formula  symmetry  system  theory  remark  result  measured
ordered GaSe₀.₇₅S₁.₂₅  P1  -  PET-OMat-S (machine-learned potential)  -  volume 25.3 A^3/atom  -
ScCo₂Pb  Fm3̄m  -  HSE03  doubtful  volume 17.2 A^3/atom  -
LiC2S2  C2/m  -  PBEsol  -  volume 18.0 A^3/atom  -
Mg₃Cu₂Se₅  R3̄m  -  MACE-MPA-0 (machine-learned potential)  -  heat of formation -0.68 eV atom⁻¹  -
Na3Ag2AuF6  C2/m  +1.6% biaxial strain in the (001) plane  PBEsol  -  calculated E_gap 2.03 eV  -
Li₂GaVO₄  I4̄  -  TASK  -  maximum local spin moment 1.952 μ_B  -
Li₂CdGeSe₄  I4̄2m  -  r2SCAN  -  volume 22.6 A^3/atom  -
C₅H₃ClN₂O₂  P1  at 4 GPa  DSH  -  calculated lowest direct bandgap 4.772 eV  -
Ti₂CuAl₃  R3̄m  -  PBEsol  -  transverse sound velocity v_t of the polycrystalline aggregate 4.668 km/s; Debye characteristic temperature from elastic data 623.6 K  -
In₃GaAl₂N₆  P3m1  -  r2SCAN  -  lowest optical-branch frequency at the BZ center (negative for an imaginary mode) 54.86 1/cm  -
cubic spinel Ge₂SiN₄  -  -  PBEsol  -  calculated E_gap 1.66 eV  -
ordered K₁.₅Rb₀.₅GeAs₂  Cm  +1% uniaxial strain along [100]  MACE-MPA-0+D3(BJ) (machine-learned potential)  -  volume 30.6 A^3/atom  -
D022 VNi₃  -  +1.6% uniaxial strain along [001], other dimensions held  LAK  -  mean density of states in a window of roughly ±0.2 eV centred on E_F 0.619 states/eV per atom; average v_F 2.926 10⁵ m/s  -
ordered Cd₀.₇₅Zn₀.₂₅S₀.₇₅Te₀.₂₅  R3m  -  vdW-DF  -  heat of formation -0.76 eV atom⁻¹  -
NaAgFeBr₄  P2/m  -  HSE06  -  calculated E_gap 3.74 eV  -
Zr₂PtS₆  P3̄m1  +3% uniaxial strain along [1-100]  LDA  -  calculated lowest direct bandgap 1.114 eV  -
Sr₃PBr₃  Pm3̄m  -  r2SCAN+D3(BJ)-ATM  -  ε_s 9.6  -
ordered CdS₀.₂₅Se₀.₇₅  Cm  -  PBEsol  -  lowest optical-branch frequency at the BZ center (negative for an imaginary mode) 33.69 1/cm  -
V₃Au₅  Amm2  on the lattice of V3Ir5  PBEsol  doubtful  net magnetization 0.22 μB per atom  -
ordered Mg₀.₂₅Cd₀.₇₅Se₀.₂₅Te₀.₇₅  Pmm2  -  optPBE-vdW  -  heat of formation -0.62 eV atom⁻¹  -
Cu₂ZnBr₄  P4̄2m  at 3 GPa  PBEsol+D3(BJ)-ATM  without LO-TO splitting  top zone-centre optical mode 237 1/cm  -
BaAu2TiTe4  I222  -  HSE06  -  calculated E_gap 1.33 eV  -
SiC  C2/m  -2.4% uniaxial strain along [100]  PBE0  -  volume 10.5 A^3/atom  unstrained SiC (R3m): volume 10.33 Å³/atom (diffraction)
SrSnAs  P2₁/m  -  MACE-MPA-0 (machine-learned potential)  doubtful: it relaxed to a cell whose proportions differ from the given one's by over 8%  volume 28.8 A^3/atom  -